DFT results

r²SCAN predicts that monoclinic potassium barium niobium oxide (KBaNbO4) (C2/m, monoclinic) (remark: without LO-TO splitting) has a highest Γ-point phonon frequency of 831 cm⁻¹. the Wannier-Mott model (on r²SCAN's masses and permittivity) predicts that hexagonal lanthanum niobium oxide (LaNb3O6) (P-62m, hexagonal) (remark: by the Wannier-Mott model) has a theoretical Eb of the optical-gap exciton of 0.10 eV. DD-r²SCANH with spin-orbit coupling gives tetragonal Tl6SCl4 (P4/mnc, tetragonal) a theoretical E_gap of 2.3 eV. HSE gives rhombohedral potassium niobium oxide (KNbO2) (R-3m, rhombohedral) a theoretical smallest valence-to-conduction band separation at the same k-point of 2.37 eV. r²SCAN predicts that rhombohedral magnesium hafnium fluoride (MgHfF6) (R-3, rhombohedral) has a theoretical E_gap of 8.6 eV. r²SCAN gives monoclinic KTlCuFeS3 (P2/c, monoclinic) a calculated density of 3.93 g cm⁻³, an energy relative to competing phases of 112 meV/atom and an E_coh of 3.55 eV atom⁻¹. r²SCAN+rVV10 predicts that orthorhombic cesium thallium mercury fluoride (CsTlHgF6) (Pmmm, orthorhombic) (NSP calculation) has a calculated density of 5.66 g cm⁻³ and an E_coh of 3.11 eV atom⁻¹. r²SCAN+U predicts that monoclinic cesium cobalt oxide (Cs2Co2O5) (C2/c, monoclinic) has a calculated density of 4.59 g cm⁻³ and an energy relative to competing phases of 104 meV/atom. PBEsol+U+V gives tetragonal thallium copper fluoride (TlCuF3) (I4/mcm, tetragonal) (element: Cu) a mean Hubbard parameter U from linear-response calculations of 8.64 eV, a mean linear-response V (metal–ligand) of 0.78 eV and a d-state share of the valence band edge calculated with PBEsol+U+V of 1 %. GGA-PBE gives orthorhombic tungsten nickel silicide (WNiSi) (Cmcm, orthorhombic) a formation energy of -0.4 eV atom⁻¹. r²SCAN+rVV10 gives tetragonal Na2CuPS4 (I-42m, tetragonal) a calculated density of 2.96 g cm⁻³, an energy relative to competing phases of 79 meV/atom and an E_coh of 3.53 eV atom⁻¹. HSE gives cubic Cs3(SO4)F (P-43m, cubic) a formation energy of -2.1 eV atom⁻¹. r²SCAN predicts that tetragonal lithium manganese antimonide (Li5Mn3Sb4) (I-42m, tetragonal) has a maximum local moment m_max of 4.38 Bohr magnetons, a magnetic polarization J of 0.60 T, a magnitude of the spin polarisation P at the Fermi energy of 100 % and an E(lowest non-FM order) − E(FM) of 20 meV per magnetic atom. r²SCAN+rVV10 predicts that OsTeSe (Pmn21) has a formation energy of -0.2 eV atom⁻¹. HSE predicts that monoclinic intermetallic KBi (P2_1/c, monoclinic) has a theoretical smallest valence-to-conduction band separation at the same k-point of 0.85 eV. r²SCAN gives hexagonal intermetallic LuHfCu3Al (P6_3mc, hexagonal) a net spin moment of 0.0 μB/atom. HSE predicts that trigonal K2AgSbI6 (P-3, trigonal) has a theoretical smallest valence-to-conduction band separation at the same k-point of 3.20 eV. HSE gives AgBS2 (I-42d) a theoretical E_gap of 3.0 eV. PBEsol+DMFT at 600 K with a fixed double counting predicts that orthorhombic manganese tetraboride (MnB4) (Pnnm, orthorhombic) (double counting: fixed, kelvin: 600) has a magnetic-ion character at the poorer band edge in DMFT, set to 0 if gapless or if a wide band determines the gap of 0.0 % and a DMFT average long-lived local moment per Mn atom of 0.5 Bohr magnetons. r²SCAN gives tetragonal intermetallic SrTl2In2 (I4/mmm, tetragonal) a theoretical E_gap of 0.0 eV. HSE predicts that rhombohedral Pb4SnTeS4 (R3m, rhombohedral) has a theoretical smallest valence-to-conduction band separation at the same k-point of 0.65 eV. r²SCANh predicts that tetragonal Rb2ZnSiO4 (I-4, tetragonal) has a formation energy of -2.3 eV atom⁻¹. When TlCrS2 (R3m) is measured, the volume is 19.80 Å³/atom (diffraction). GGA-PBE predicts that monoclinic thallium chromium sulfide (TlCrS2) (Cm, monoclinic) has a V/N of 22 Å^3/atom. r²SCAN+D4 predicts that monoclinic Hg2OBr (C2/c, monoclinic) has a V/N of 25 Å^3/atom. GGA-PBE gives Cs2ReI6 (Fm-3m) a V/N of 46 Å^3/atom. r²SCAN gives tetragonal ZnMn2GeN4 (I-42m, tetragonal) a net spin moment of 1.0 μB/atom. Measurements on SbSiTe3 (R-3) find a band gap of 0.6 eV (powder, optical absorption edge). HSE gives rhombohedral SbSiTe3 (R-3, rhombohedral) a theoretical smallest valence-to-conduction band separation at the same k-point of 0.93 eV. PBEsol+DMFT at 600 K with a fixed double counting, paramagnetic predicts that hexagonal intermetallic Zr2Fe3Be (P6_3/mmc, hexagonal) (double counting: fixed, kelvin: 600) has a paramagnetic DMFT band gap of 0.0 eV, a m*/m_DFT from DMFT of 2.3, a coefficient of the T-linear electronic heat capacity per formula unit in DMFT of 91.5 mJ/(mol K²), a largest dynamically screened local magnetic moment along a single axis in the paramagnetic phase (DMFT) of 0.9 Bohr magnetons and a largest instantaneous local magnetic moment along one axis from DMFT of 1.99 Bohr magnetons. When NiMoO4 (C2/m) is measured, the formation enthalpy is -251.3 kcal/mol (298 K). r²SCAN+U predicts that orthorhombic nickel molybdate (NiMoO4) (Cmcm, orthorhombic) has a formation energy of -1.7 eV atom⁻¹. r²SCAN+rVV10 with independent particles and HSE06's gap predicts that rhombohedral potassium scandium selenide (KScSe2) (R-3m, rhombohedral) (gap: HSE06, wavelength: 589, thickness: 500) has an independent-particle electronic dielectric constant of 5.69. r²SCAN gives tetragonal intermetallic NbCoPt2 (I4/mmm, tetragonal) a calculated density of 15.26 g cm⁻³, an energy relative to competing phases of 26 meV/atom, an E_coh of 6.18 eV atom⁻¹ and an electronic DOS g(EF) of 0.35 per eV per atom. GGA-PBE gives Heusler TmPd2In a V/N of 19 Å^3/atom.